As measured, Ag (Fm-3m) has a volume of 17.06 Å³/atom (diffraction). LDA predicts that face-centered cubic Ag has a V/N of 16 Å3/atom.